Calculations on tetragonal tribarium silicate (I4/mcm) with PBEsol yield a mass density of 5.907 g/cm³, an average distance from each atom to its closest neighbor of 2.110 Å, a unit cell dimension a of 7.218 Å, a length of lattice vector c of 11.22 Å and an average distance between Si and its 4 nearest neighbours of 1.650 Å. When it is measured, a = 7.302, c = 11.218 Å (diffraction). Calculations on β-silicon nitride(0001) (slab thickness = 7.3 Å) with WC (remark: doubtful: it includes the strain energy of another functional's geometry) yield a surface energy per unit area of 2.86 J/m^2. As measured, Si3N4 (phase not stated) has a mean surface energy of 1.8 J/m² (clean powder surface). With LDA, we obtain for CaCu5-type lanthanum pentanickel a calculated bandgap energy of 0.00 eV. Measurements on it find a band gap of 0 eV (a metal, no gap). Calculations on normal spinel magnesium orthostannate (Fd-3m) with PBEsol yield a volume per atom of 11.3 Å3/atom. Calculations on a neutral vacant O site (Va_O) (4-fold site) in cubic Hf3GeO8 (P-43m) (relative to the pure elements, supercell of 24 atoms) with WC yield a ΔE_f of 4.15 eV. With PBE, we obtain for a Pb-on-Al substitution (Pb_Al) in rhombohedral intermetallic Li3Al2 (R-3m) (sublattice concentration 1/14) a unit cell dimension a of 4.480 Å, a length of lattice vector c of 14.19 Å, a mean dopant-site bond length (CN = 14) of 3.024 Å and a relative change in volume per atom of 2.057 %. With PBEsol, we obtain for orthorhombic ordered Hf0.2Ti0.8N (Immm) a mean density of states in a window of roughly ±0.2 eV centred on E_F of 0.415 states/eV per atom. With PET-OMat-S (machine-learned potential), we obtain for monoclinic Mo3Ge2Si4(001) (C2/m) (slab thickness = 6.2 Å) a surface energy per unit area of 1.69 J/m^2.